According to r2SCAN, maleevite (BaSi2B2O8) has a r2SCAN gap without the coupling of 6.38 eV.
According to r2SCAN, SrCsAsS4 in P21/m has a r2SCAN gap without the coupling of 2.40 eV.
According to r2SCAN, VFr2SeS2 in C2/m has a r2SCAN gap without the coupling of 0.96 eV.
According to r2SCAN, Yb2KRbP2 in P4mm has a r2SCAN gap without the coupling of 0.15 eV.
At the r2SCAN level, Rb4Cu2BiAs in Amm2 shows a r2SCAN gap without the coupling of 1.09 eV.
Experiment gives GeO2 (rutile, P42/mnm) a band gap of 4.68 eV (10 K, optical absorption). According to r2SCAN, β-quartz GeO2 in P6222 has a r2SCAN gap without the coupling of 4.03 eV.
According to r2SCAN, BSeF in P3m1 has a r2SCAN gap without the coupling of 3.47 eV.
According to r2SCAN, Cs3As2Cl9 in P-3m1 has a r2SCAN gap without the coupling of 2.67 eV.